First-principles data

DFT (PBEsol) gives Sc₃Al₂N₅ (C2/m, monoclinic) a CBM effective mass of 0.30 m_e.

PET-OMat-S (machine-learned potential) predicts that SnSb (P6/mmm) (at 3 GPa) (remark: without LO-TO splitting) has a highest-frequency Γ mode without LO–TO splitting of 128 cm^-1.

DFT (PBE) predicts that Fe₂Al₅Si₅ (Cmcm, orthorhombic) has a magnetization M of 0.00 μB per atom.

r2SCAN+D3(BJ) gives In2Ga2SSe3 (P3m1) (+1% biaxial strain in the (0001) plane) a volume of 26.5 Å3/atom.

optB88-vdW predicts that CsSrCl₃ (Cm, monoclinic) (uniaxial [100] strain of +0.75%) (remark: doubtful) has a volume of 36.2 Å3/atom.

DFT (PBE) gives hcp Cu (P6₃/mmc, hexagonal) (at 3 gigapascals) a lowest optical phonon frequency at Γ (imaginary shown as negative) of 119.9 cm^-1.

DFT (r2SCAN) gives L12 TiAl3 (Pm-3m) a DOS within ~0.2 eV of EF of 0.540 states/eV per atom, an arithmetic mean of the Voigt and Reuss shear moduli of 79.01 GPa, a Young's modulus (Voigt–Reuss–Hill average) of 193.2 GPa, a ΔE (vs. I4/mmm phase) of 22.87 meV per atom, an isotropic Poisson ratio (VRH) of 0.223 and a vL (polycrystal) of 8.005 km s⁻¹. Measurements on TiAl3 (D0_22, I4/mmm) find a Young's modulus of 215.7 GPa. Measurements on TiAl3 (I4/mmm) find a Poisson's ratio of 0.18. Measurements on TiAl3 (tI8, I4/mmm) find a shear modulus of 93 GPa (polycrystal, average of single-crystal constants).

DFT (PBEsol) gives In₄Ga₃PAs₆ (R3m, rhombohedral) (uniaxial [0001] strain of -0.5%) a volume of 25.9 Å3/atom.

PBE+D3(BJ) gives Hf3ZrS7Se (Cm) (+1.2% uniaxial strain along [010]) a theoretical lowest direct band-gap energy E_dir of 0.819 eV.

DFT (PBEsol) predicts that Ti₃Co₂Al₂ (C2/m, monoclinic) has a unit-cell parameter a of 10.38 Å, a lattice parameter b of 2.894 Å, a lattice parameter c of 6.586 Å, a density of 5.447 g/cm³, a mean nearest-neighbour (NN) spacing of 2.506 Å and a conventional unit cell angle β of 103.6 °.

PBE+D3(BJ) gives GaBNAs (P-6m2) a volume of 16.8 Å3/atom.

DFT (PBEsol) gives Sn₅Ge₁₁ (Pmm2, orthorhombic) (-1.5% (010) biaxial strain) a volume of 25.9 Å3/atom.

revPBE+D3(BJ) predicts that Ba2HgO3 (C2/c) (remark: doubtful) has a directionally averaged hole effective mass (harmonic mean) of 2.200 m_e.

MACE-MPA-0+D3(BJ) (machine-learned potential) gives In₂Al₃P₂As₃ (R3m, rhombohedral) a c44 of 25.06 GPa, an isotropic Poisson ratio (VRH) of 0.328 and a calculated Vickers hardness (empirical relation) of 4.539 GPa.

PET-MAD-S 1.6 (machine-learned potential) gives Al₄PAs₂Sb (Pm, monoclinic) a lowest optical phonon frequency at Γ (imaginary shown as negative) of 58.43 cm^-1.

DFT (PBE) gives In₂AsSb (P3m1, trigonal) (uniaxial [0001] strain of -3%) a mean transverse normal strain of 0.693 %.

PET-OMat-S (machine-learned potential) predicts that Mn₂Ni₄InSb (R-3m, rhombohedral) has a lowest optical phonon frequency at Γ (imaginary shown as negative) of 56.26 cm^-1.

PET-OMat-S (machine-learned potential) predicts that In₃AlP₃Sb (Amm2, orthorhombic) (remark: without LO-TO splitting) has a highest-frequency Γ mode without LO–TO splitting of 280 cm^-1.

MACE-MPA-0 (machine-learned potential) gives Ba₂PNbO₆ (P4/mmm, tetragonal) (remark: doubtful: it relaxed to a cell whose proportions differ from the given one's by over 8%) an arithmetic mean of the Voigt and Reuss shear moduli of 46.96 GPa, a Young's modulus (Voigt–Reuss–Hill average) of 123.5 GPa, a c11 of 251.2 GPa, a c12 of 81.47 GPa, a c13 of 82.73 GPa and a c33 of 104.0 GPa.

DFT (PBE) gives Zn₄ZrSb₂As₂ (P4/mmm, tetragonal) (+1.5% (001) biaxial strain) a volume of 23.4 Å3/atom.

DFT (PBEsol) predicts that Nb₃Ir (Pm-3n, cubic) (-2.4% (001) biaxial strain) (remark: doubtful: the k-mesh, or the interpolation on it, may be too coarse) has a DOS within ~0.2 eV of EF of 0.668 states/eV per atom.

DFT (PBEsol) predicts that Li₂TaNbP₂Cl₂ (P-6m2, hexagonal) has a volume of 17.1 Å3/atom.

hybrid DFT (HSE06) predicts that wurtzite CdS (P6₃mc, hexagonal) has a theoretical bandgap of 1.86 eV. Experimentally, it has a band gap of 2.42 eV.

DFT (PBEsol) gives a sheet of CdPb5O6 a theoretical bandgap of 2.30 eV.

DFT (PBEsol) predicts that K5AgTe3 (P-62m) has a CBM effective mass of 0.24 m_e.

Stillinger-Weber (force field) predicts that Zn₆SSe₃Te₂ (P3m1, trigonal) (at 4.5 gigapascals) has a volume of 23.2 Å3/atom.

PET-MAD-S 1.6 (machine-learned potential) predicts that LaAlRu (Imma, orthorhombic) (+0.75% (001) biaxial strain) has a volume of 20.4 Å3/atom.

PET-OMAD-S (machine-learned potential) predicts that MnP-type NiGe has a volume of 13.1 Å3/atom. Experiment gives it a volume of 13.40 Å³/atom (diffraction).

DFT (PBEsol) predicts that Pb₂TiNbO₆ (P4/mmm, tetragonal) (at 10 gigapascals) has a DOS within ~0.2 eV of EF of 0.220 states/eV per atom.

DFT (LDA) gives MnReS₄ (P-1, triclinic) a theoretical bandgap of 0.60 eV.

DFT (LDA) predicts that InGa₃Te₄ (P3m1, trigonal) has a formation enthalpy of -0.29 eV atom⁻¹.

DFT (PBE) gives MgNiF₄ (Cmmm, orthorhombic) a formation enthalpy of -2.64 eV atom⁻¹.